Simulation summary

[PBEsol] Cu3In2 (#166): density of states within about 0.2 eV of the Fermi level = 0.360 states/eV per atom
[PBEsol] Mn4CoNi7Al4 (P-43m): density of states within about 0.4 eV of the Fermi level = 0.652 states/eV per atom, spin polarisation near the Fermi level = -21.92 %, largest spin moment on one atom = 3.188 μB
[HSE06] MoGd2O6 (#121), pressurized to 16 GPa: largest spin moment on one atom = 6.837 μB
[LDA] orthorhombic GeS (#62): hole mass (harmonic mean over directions) = 1.157 m_e [lab value: hole mass 2.44 m_e (orthorhombic layered, along c, 77 K, ARPES)]
[PET-OMAD-S (machine-learned potential)] MgZn2HgSe4 (Aem2): bulk modulus = 54 GPa
[rVV10] Sn3Nb2S10 (#12), under +1.5% shear between [010] and [100] (remark: doubtful: the cells may differ in a second way, such as a distortion that only some of them made, so their differences needn't come from the stated change): computed band gap = 0.58 eV
[r2SCAN] Ta2Y3N5O2 (#139), pressurized to 10 GPa: computed band gap = 0.73 eV
[rVV10] ordered Ga0.875Al0.125S (#156), under biaxial strain of +2% in the (0001) plane: volume = 23.0 Å³ per atom
[r2SCAN+rVV10] Ni2Se3 (#166), pressurized to 4.5 GPa: density of states within about 0.2 eV of the Fermi level = 0.382 states/eV per atom
[PET-OMat-S (machine-learned potential)] ordered Mg0.75Hg0.25S (#25): shear modulus (Hill average) = 18.56 GPa, Young's modulus (Hill average) = 49.90 GPa, Poisson's ratio (Hill average) = 0.344, longitudinal speed of sound in a polycrystal = 4.740 km/s, transverse speed of sound in a polycrystal = 2.311 km/s, elastic Debye temperature = 268.0 K
[PBEsol] Bi2Te3 (I41md): density = 7.376 g/cm³, mean distance to the nearest neighbour = 2.983 Å, lattice constant a = 7.421 Å, lattice constant c = 13.09 Å, mean distance from the Bi site to its 4 nearest neighbours = 3.055 Å [lab value: Bi2Te3 (R-3m): density 7.7 g/cm³ (300 K)]
[N12] AlCu (#63): density of states within about 0.2 eV of the Fermi level = 0.258 states/eV per atom, mean Fermi velocity = 10.61 10⁵ m/s
[r2SCAN] Ti2Co3Ir (R-3m): formation energy = -0.30 eV per atom
[rev-vdW-DF2] Sc2Ge2O5 (#164): lowest optical phonon at the zone centre (negative if imaginary) = -155.3 cm⁻¹, reflectance at 589 nm = 24.46 %, refractive index at 589 nm = 2.906, extinction coefficient at 589 nm = 0.364, refractive index at 193 nm = 1.923, extinction coefficient at 193 nm = 1.972
[r2SCAN] TiCoSi (P-62m), -3% biaxial strain in the (10-10) plane: volume = 12.3 Å³ per atom
[LDA] IrMnMoGe (#216): Poisson's ratio (Hill average) = 0.334, longitudinal speed of sound in a polycrystal = 5.541 km/s, transverse speed of sound in a polycrystal = 2.768 km/s, elastic Debye temperature = 389.9 K
[SevenNet-l3i5 (machine-learned potential)] AcCsTe2 (#194): bulk modulus = 20 GPa
[PBEsol] Mg3Be2Se2Te3 (#160): hole mass (harmonic mean over directions) = 0.442 m_e
[PBEsol] Mo2TaBC (#26): elastic Debye temperature = 482.9 K
[vdW-DF-cx] VSnPtS6 (Cm): density of states within about 0.2 eV of the Fermi level = 0.447 states/eV per atom, spin polarisation near the Fermi level = 88.90 %, largest spin moment on one atom = 1.179 μB
[TM] CoTiGe (#186): density of states within about 0.2 eV of the Fermi level = 1.030 states/eV per atom, energy relative to the P-62m structure = 57.20 meV/atom
[r2SCAN] ordered MgZr0.5Ti0.5O3 (#123): volume = 12.4 Å³ per atom
[PBEsol] Ru5Ir (#65), pressurized to 3 GPa: volume = 13.3 Å³ per atom
[PBEsol] MnCo3 (R-3m) (remark: doubtful): density of states within about 0.4 eV of the Fermi level = 1.429 states/eV per atom, spin polarisation near the Fermi level = 36.89 %, largest spin moment on one atom = 2.244 μB [lab value: Co0.75Mn0.25 (alloy, Fm-3m): ordered moment 0.6 μB (for Co, average moment)]